Simulation summary

cubic Li₄Ag₃NaS₄ in P4̄3m by HSE06@PBE => calculated band gap 2.1 eV
tetragonal CdTeMoO₆ in P4̄2₁m, under biaxial strain of +2.4% in the (001) plane by PBE+D3(BJ) => frequency of the lowest Γ-point optical mode (negative values denote imaginary frequencies) 18.84 cm-1, one-third of the trace of the high-frequency dielectric tensor 4.799, directionally averaged long-wavelength refractive index 2.191, linear birefringence (e-ray index minus o-ray index) -0.242 [experiment: unstrained CdTeMoO6 (P-421m): size of the birefringence = 0.2219 (at 1546.7 nm, optically negative, ordinary less extraordinary index)]
orthorhombic nickel monoboride (NiB) in Pnma by DFT (PBEsol) => density of states N(E) averaged over approximately EF ± 0.2 eV 0.396 states/eV per atom
C49-titanium disilicide, uniaxial strain ∥ [010]: +2% by DFT (PBE) => volume per atom 15 A^3/atom [experiment: unstrained TiSi2 (Fddd): volume = 14.14 Å³/atom (diffraction)]
MgZn2Te3 in P-4m2, +6.75% shear strain between [100] and [001] by DFT (PBEsol) => calculated band gap 1.3 eV
InBiSe₃, ultrathin sheet, +0.8% in-plane biaxial strain by HSE06@PBE => calculated band gap 1.6 eV
tetragonal TiZrBa₂O₆ in P4/mmm, 16 GPa by DFT (PBE) => calculated band gap 2.1 eV [experiment: TiZrBa2O6 (alloy, Pm-3m) at ambient pressure: band gap = 3.3 eV (diffuse reflectance)]
Mo₅B₂Si T2 phase, 2.5 GPa by DFT (PBEsol) => density of states N(E) averaged over approximately EF ± 0.4 eV 0.617 states/eV per atom
CuIn5S4Se4 in Cmm2 by RPBE (remark: doubtful: the gap is so narrow that the bands may be inverted) => hole conductivity effective mass (directional harmonic mean) 1.327 mₑ
trigonal Zn₈S₅Se₃ in P3m1, (0001) in-plane biaxial strain of +2%, no out-of-plane cell relaxation by PET-MAD-S 1.6 (machine-learned potential) => elastic strain energy 8.225 meV/atom, average in-plane stress (σxx + σyy)/2 (tensile > 0) 3.046 GPa
orthorhombic silicon dioxide (SiO₂) in C222₁, under biaxial strain of -2% in the (001) plane by DFT (PBEsol) => volume per atom 13 A^3/atom [experiment: unstrained SiO2 (C2221): volume = 15.08 Å³/atom (diffraction)]
GeF2 in P212121, -4.5% biaxial strain in the (100) plane by rev-vdW-DF2 => hole conductivity effective mass (directional harmonic mean) 2.084 mₑ, elastic strain energy 4.920 meV/atom, average in-plane stress (σxx + σyy)/2 (tensile > 0) -0.953 GPa
rhombohedral ZrFe₂PbO₆ in R3 by PW91 (remark: doubtful: it includes the strain energy of another functional's geometry) => formation energy per atom -1.9 eV per atom
InGaN2 in P3m1 by DFT (PBEsol) => volume per atom 13 A^3/atom
LuTaS2Se2, sheet, +0.5% biaxial strain in its plane by WC => density of states N(E) averaged over approximately EF ± 0.2 eV 0.130 states/eV per atom
antifluorite diiridium phosphide by DFT (PBE) => volume per atom 15 A^3/atom [experiment: volume = 14.19 Å³/atom (diffraction)]
MgZnO2 in P3m1, -1% uniaxial strain along [0001] by HSE06@PBE => calculated min. direct gap 3.419 eV [experiment: MgZnO2 (alloy, P63mc): band gap = 4.5 eV (film)]
HfZrNi2Si4 in Pm by DFT (PBE) (remark: doubtful: it includes the strain energy of another functional's geometry) => formation energy per atom -0.6 eV per atom
HgAl3 in P-6m2 by DFT (PBEsol) (remark: without LO-TO splitting) => ω_max(Γ) 312 cm-1
orthorhombic IrCo₃ in Pmm2 by DFT (PBEsol) => Fermi-surface average of vF 2.685 10⁵ m/s, max. atomic spin moment ms 1.750 Bohr magnetons
ScZrVMn in Pmmm by DFT (PBEsol) (remark: not the ground state) => formation energy per atom 0.2 eV per atom
triclinic SbAsV₂O₈ in P1 by DFT (r2SCAN) => volume per atom 12 A^3/atom
Cd2TiSnO6 in R3, +1% biaxial strain in the (0001) plane by DFT (PBEsol) => calculated band gap 2.1 eV
orthorhombic TaVO₄ in Cmmm by AM05 => net magnetization 0.3 μB/atom